Calculated properties

formula	space group	experiment	theory	total magnetic moment per atom [μ_B/atom]
Co3Sn2S2	R-3m	saturation moment per atom = 0.1286 μB (single crystal, 2 K, SQUID magnetometry)	r2SCAN meta-GGA	0.1
Ir3Ca2O8	R-3m	-	r2SCAN meta-GGA	0.1